Computed values

Within PBE, 4H-SiC (remark: without LO-TO splitting) is found to have a highest zone-center phonon frequency of 894 cm⁻¹. When SiC (3-layer polytype, F-43m) is measured, the highest zone-centre phonon is 795 cm⁻¹ (Raman).